DFT results

| compound | space group | case | method | remark | result | lab value |
|---|---|---|---|---|---|---|
| Cu2PdSiTe4 | I-42m | neutral antisite copper on the silicon sublattice (Cu_Si), 32-atom cell, from the pure elements | PBEsol | - | formation energy 0.42 eV | - |
| Ni3Ti-type TiPt3(0001) slab | - | 15.7 Å film | vdW-DF3-opt1 | - | E_vac − EF 5.46 eV | TiPt3 (Pm-3m): work function 5.02 eV (single crystal, (111) face, ultraviolet photoelectron spectroscopy) |
| Mg4Cd4S2AsTe5 | C2 | far pair | HSE06 | doubtful: it includes the strain energy of another functional's geometry | pair interaction energy (negative = attractive) -0.048 eV | - |
| Ca2Pd3AuSi4 | P-4m2 | indium incorporated on the gold sublattice (In_Au), 1 in 4 | PBEsol | - | electronic density of states near the Fermi level (within about 0.4 eV) 0.446 states/eV per atom | - |
| In5NAs2Sb2 | Cm | - | PBEsol | - | lattice parameter a 7.383 Å; b lattice parameter 4.268 Å; cell parameter along the c axis 17.88 Å; ρ_calc 5.841 g/cm3; mean nearest-neighbor separation 2.543 Å; average distance from As to its 4 nearest neighbors 2.627 Å | - |
| NpNi2Ge2(100) slab | I4/mmm | 8.0 Å film | rVV10 | not the ground state | surface energy per unit area 1.48 J m⁻² | - |
| LaBrI2 | P21/m | neutral iodine vacancy (V_I) (site 2 of 2), 32-atom cell, from the pure elements | HSE06 | doubtful: it includes the strain energy of another functional's geometry | formation energy 3.01 eV | - |
| SrIr2CuGa4(11-20) slab | R-3m | 4.2 Å film | PBEsol | - | E_vac − EF 3.27 eV | - |
| beta-molybdenum diboride | - | lead incorporated on the molybdenum sublattice (Pb_Mo), 1 in 8 | mBEEF | - | electronic density of states near the Fermi level (within about 0.4 eV) 0.281 states/eV per atom | - |
| Cu8GaAl2 | P-1 | - | r2SCAN | - | ΔEf -0.15 eV atom⁻¹ | - |
| Sr3Cu2O7 | I4/mmm | calcium incorporated on the strontium sublattice (Ca_Sr) (9-fold site), 1 in 12 | PBEsol | - | substitutional energy 0.04 eV | - |
| ScBi2SbSe6 | Cm | - | rVV10 | - | ΔEf -0.66 eV atom⁻¹ | - |
| Mg2Rh3Si | Cmmm | neutral magnesium vacancy (V_Mg) (next to 6 Mg and 8 Rh), 36-atom cell, from the pure elements | r2SCAN | - | formation energy 3.39 eV | - |
| SrO3 | Aea2 | (100) surface, 14.7 Å film | r2SCAN+D3(BJ) | - | surface energy per unit area 0.66 J m⁻² | - |
| TaNbRu4Co2 | P4/mmm | neutral antisite tantalum on the niobium sublattice (Ta_Nb), 32-atom cell | r2SCAN+rVV10 | - | electronic density of states near the Fermi level (within about 0.4 eV) 1.004 states/eV per atom | - |
| 2H-tungsten(IV) sulfide | - | gadolinium incorporated on the tungsten sublattice (Gd_W), 1 in 8 | rVV10 | - | substitutional energy 1.13 eV | - |